Simulation summary

crystal & space group & system & functional & remark & result & experiment \\
\hline
monoclinic BaMgPt$_{2}$O$_{6}$ & C2/m, No. 12 & temperature: 300 & Boltzmann equation in the hybrid HSE06 & - & orientationally averaged κ$_{ph}$ at T = 300 K from the BTE with HSE06 force constants 12.83 W/(m K); smallest principal value of the lattice thermal conductivity tensor at 300 K (HSE06) 3.96 W/(m K); lattice thermal conductivity anisotropy κ$_{max}$/κ$_{min}$ at 300 K (HSE06) 4.6; mean relative phonon linewidth at 300 K (HSE06) 0.9 %; off-diagonal share of the lattice thermal conductivity at 300 K in an HSE06 BTE calculation 1.02 % & - \\
WO3 & P-3c1 & temperature: 300 & Boltzmann equation in the hybrid HSE06 & - & orientationally averaged κ$_{ph}$ at T = 300 K from the BTE with HSE06 force constants 5.40 W/(m K); lowest directional lattice thermal conductivity at 300 K from the Boltzmann transport equation with HSE06 3.81 W/(m K); max/min LTC anisotropy at 300 K (DFT-HSE06 + BTE) 2.25; mode-averaged relative phonon linewidth ⟨Γ/ω⟩ (HSE06 + BTE, 300 K) 1.70 %; off-diagonal share of the lattice thermal conductivity at 300 K in an HSE06 BTE calculation 12.22 % & - \\
TlPbCuSiO4 & P21/c & temperature: 300 & Boltzmann equation in the hybrid HSE06 & relaxed again to a volume 8% larger than its try's & orientationally averaged κ$_{ph}$ at T = 300 K from the BTE with HSE06 force constants 0.50 W/(m K); lowest directional lattice thermal conductivity at 300 K from the Boltzmann transport equation with HSE06 0.31 W/(m K); max/min LTC anisotropy at 300 K (DFT-HSE06 + BTE) 2.28; mean relative phonon linewidth at 300 K (HSE06) 5.5 %; fraction of the lattice thermal conductivity due to wave-like tunneling at 300 K with the HSE06 hybrid functional 42 % & - \\
AlTaO4 & I41md & temperature: 300, grain: 20 & Boltzmann equation in the hybrid HSE06 & - & orientationally averaged κ$_{ph}$ at T = 300 K from the BTE with HSE06 force constants 10.85 W/(m K); lowest directional lattice thermal conductivity at 300 K from the Boltzmann transport equation with HSE06 10.37 W/(m K); max/min LTC anisotropy at 300 K (DFT-HSE06 + BTE) 1.07; mode-averaged relative phonon linewidth ⟨Γ/ω⟩ (HSE06 + BTE, 300 K) 1.97 %; off-diagonal share of the lattice thermal conductivity at 300 K in an HSE06 BTE calculation 4.29 %; isotropically averaged κ$_{ph}$ for 20 nm grains at 300 K at the HSE06 level 4.3 W/(m K) & AlTaO4 (C2/m): thermal conductivity 3.9 W/(m K) (polycrystal, 94.5% dense, 298 K, laser flash with DSC heat capacity) \\
monoclinic MgSnVO$_{3}$F$_{3}$ & P2$_{1}$, No. 4 & temperature: 300 & Boltzmann equation in the hybrid HSE06 & without scattering by spins & orientationally averaged κ$_{ph}$ at T = 300 K from the BTE with HSE06 force constants 9.78 W/(m K); lowest directional lattice thermal conductivity at 300 K from the Boltzmann transport equation with HSE06 4.59 W/(m K); max/min LTC anisotropy at 300 K (DFT-HSE06 + BTE) 3.70 & - \\
monoclinic SiB$_{2}$O$_{5}$ & C2, No. 5 & temperature: 300 & Boltzmann equation in the hybrid HSE06 & - & orientationally averaged κ$_{ph}$ at T = 300 K from the BTE with HSE06 force constants 37.87 W/(m K); smallest principal value of the lattice thermal conductivity tensor at 300 K (HSE06) 26.7 W/(m K); max/min LTC anisotropy at 300 K (DFT-HSE06 + BTE) 1.80; mode-averaged relative phonon linewidth ⟨Γ/ω⟩ (HSE06 + BTE, 300 K) 0.46 %; off-diagonal share of the lattice thermal conductivity at 300 K in an HSE06 BTE calculation 0.68 % & - \\
TlLaSe2 & R-3m & temperature: 300 & Boltzmann equation in the hybrid HSE06 & - & orientationally averaged κ$_{ph}$ at T = 300 K from the BTE with HSE06 force constants 0.99 W/(m K); lowest directional lattice thermal conductivity at 300 K from the Boltzmann transport equation with HSE06 0.66 W/(m K); max/min LTC anisotropy at 300 K (DFT-HSE06 + BTE) 1.74; mode-averaged relative phonon linewidth ⟨Γ/ω⟩ (HSE06 + BTE, 300 K) 4.83 %; off-diagonal share of the lattice thermal conductivity at 300 K in an HSE06 BTE calculation 7.33 % & - \\
tetragonal AgInSi$_{2}$As$_{4}$ & I-4, No. 82 & temperature: 300, grain: 50 & Boltzmann equation in the hybrid HSE06 & - & orientationally averaged κ$_{ph}$ at T = 300 K from the BTE with HSE06 force constants 7.58 W/(m K); lowest directional lattice thermal conductivity at 300 K from the Boltzmann transport equation with HSE06 6.63 W/(m K); max/min LTC anisotropy at 300 K (DFT-HSE06 + BTE) 1.22; mode-averaged relative phonon linewidth ⟨Γ/ω⟩ (HSE06 + BTE, 300 K) 0.96 %; off-diagonal share of the lattice thermal conductivity at 300 K in an HSE06 BTE calculation 0.98 %; isotropically averaged κ$_{ph}$ for 50 nm grains at 300 K at the HSE06 level 2.4 W/(m K) & - \\